DFT results

* NbWMo5 intermetallic in Fmm2, orthorhombic, uniaxially strained by -0.8% along [001]: PET-OMAD-S (machine-learned potential) elastic strain energy 0.650 meV/atom, uniaxial stress σ (positive in tension) -1.719 GPa
* Ti2MoCN2 in P-3m1, trigonal, +2.4% uniaxial deformation along [1-100], cell otherwise fixed: DFT-r2SCAN calculated energy gap 0.00 eV
* Rb2GeS3 in C2/m, monoclinic, +0.5% equibiaxial strain in (100): DFT-PBE average volume per atom 32.5 Å^3/atom [observed: unstrained Rb2GeS3 (C2/m): volume 30.40 Å³/atom (296 K, diffraction)]
* Mo2Ru3 in R-3m: DFT-r2SCAN calculated energy gap 0.00 eV
* ScGa3 in Pm-3m, on the lattice of LuGa3: DFT-PBE mean nearest-neighbor separation 2.983 Å, mean distance d_avg of the 12 nearest atoms from the Sc site 2.983 Å
* InGa2N3 in I-4m2, +1% uniaxial strain along [001]: GFN1-xTB (tight binding) elastic strain energy 0.354 meV/atom, uniaxial stress σ (positive in tension) 0.795 GPa
* Ni3Pd3Sn2 in Pmm2: optB88-vdW formation enthalpy -0.19 eV per atom
* yttrium aluminum nitride YAlN2 in P3m1, trigonal, -2.4% equibiaxial strain in (0001): DFT-PBE hole conductivity effective mass (directional harmonic mean) 1.228 m_e
* titanium niobium carbide TiNbC in P3m1, trigonal, -1.5% equibiaxial strain in (0001): DFT-r2SCAN density of states N(E) averaged over approximately EF ± 0.2 eV 0.913 states/eV per atom, mean Fermi velocity ⟨vF⟩ 2.725 10⁵ m/s
* ZrGeSi2O8 in C2/m, +2.4% biaxial strain in the (001) plane, other dimensions held: HSE06@PBE calculated direct band gap 4.626 eV
* Y3ScCu4 in Im-3m, +0.5% biaxial strain in the (111) plane: DFT-r2SCAN average volume per atom 19.9 Å^3/atom
* neodymium nickel oxide Nd2NiO4 in I4/mmm, tetragonal: HSEsol (remark: not the ground state) largest atomic spin magnetic moment 2.890 μB [observed: Nd2NiO4 (P42/ncm): ordered moment 3.2 μB (for Nd, at 1.5 K, by neutron diffraction, on a polycrystal)]
* Cd5S2Se2Te in I-4m2, tetragonal, uniaxially strained by -4.5% along [001]: DFT-PBEsol hole conductivity effective mass (directional harmonic mean) 0.187 m_e, elastic strain energy 3.894 meV/atom, uniaxial stress σ (positive in tension) -0.924 GPa
* rutile germanium oxide in P42/mnm, tetragonal, +1.6% equibiaxial strain in (001): rigid-ion Morse (force field) elastic strain energy 7.041 meV/atom, mean in-plane normal stress in the tension-positive convention 7.208 GPa
* SnGeSi in Cm, monoclinic, +1.6% equibiaxial strain in (100): optB88-vdW density of states N(E) averaged over approximately EF ± 0.4 eV 0.124 states/eV per atom, elastic strain energy 4.333 meV/atom, mean in-plane normal stress in the tension-positive convention 1.587 GPa
* Hf3Ru3As2P in P-6, hexagonal: DFT-PBEsol lattice parameter a 6.455 Å, cell parameter along the c axis 3.864 Å, calculated density 12.14 g/cm^3, mean nearest-neighbor separation 2.532 Å, minimum first-shell distance around Hf 2.689 Å, first-shell Hf bond distance (max.) 3.450 Å
* Sn3C2Ge in I-4m2, tetragonal, uniaxially strained by -1% along [110]: DFT-PBEsol (remark: doubtful) density of states N(E) averaged over approximately EF ± 0.2 eV 0.130 states/eV per atom
* GeSe, sheet: DFT-r2SCAN (remark: doubtful) E_vac − E_CBM 3.34 eV
* hafnium zirconium niobium oxide Hf2ZrNbO8 in Pmm2, orthorhombic: DFT-PBE formation enthalpy -3.13 eV per atom
* Ag2FeSi2O6 in Fdd2: PBE+U lattice parameter a 7.992 Å, lattice parameter b 21.84 Å, cell parameter along the c axis 7.197 Å
* BaCaTiO4 in I4mm, +1.6% biaxial strain in the (100) plane: DFT-PBEsol calculated direct band gap 2.023 eV
* cubic BAs in F-43m: DFT-PBEsol conduction-band effective mass 0.29 m_e
* CuAlO2 in P4mm: DFT (LDA) (remark: without LO-TO splitting) ω_max(Γ) 845 cm-1 [observed: CuAlO2 (delafossite, R-3m): highest zone-centre phonon 767 cm⁻¹ (powder, Raman spectroscopy)]
* hafnium niobium nitride Hf3Nb5N8 in Fmm2, orthorhombic, -3% equibiaxial strain in (001): DFT-PBEsol first-shell N bond distance (max.) 2.220 Å, relative change in the (001) interplanar spacing 2.031 %
* rutile stannic oxide, uniaxially strained by -0.8% along [001]: DFT-PBEsol average transverse strain 0.292 %
* LiAg2 intermetallic in Fd-3m, cubic: DFT-PBE density of states N(E) averaged over approximately EF ± 0.2 eV 0.324 states/eV per atom, G_VRH 23.12 GPa, aggregate Young's modulus Y (VRH) 60.67 GPa, elastic constant C11 71.78 GPa, elastic constant C12 44.71 GPa, elastic constant C44 33.10 GPa
* Ge2SiC in P3m1, trigonal: PET-OMat-S (machine-learned potential) average volume per atom 18.3 Å^3/atom
* NbMoS2Se2 in R3m: GFN1-xTB (tight binding) lowest ω_opt(Γ) (< 0 if imaginary) 18.27 cm-1
* Al2Te3 in R3: HSE06@PBE calculated direct band gap 1.307 eV [observed: Al2Te3 (wurtzite, P63mc): optical gap 2.2 eV (300 K)]
* magnesium tin oxide MgSnO2 in Pm, monoclinic: DFT-PBEsol calculated direct band gap 1.707 eV
* TaW intermetallic in Cmmm, orthorhombic, -3.6% equibiaxial strain in (100): EAM (force field) lowest ω_opt(Γ) (< 0 if imaginary) 103.7 cm-1
* MnCo7 intermetallic in P4/mmm, tetragonal, -2.4% equibiaxial strain in (001): DFT-PBEsol density of states N(E) averaged over approximately EF ± 0.2 eV 1.469 states/eV per atom, DOS spin polarization near EF -12.60 %, largest atomic spin magnetic moment 1.682 μB, mean in-plane normal stress in the tension-positive convention -8.121 GPa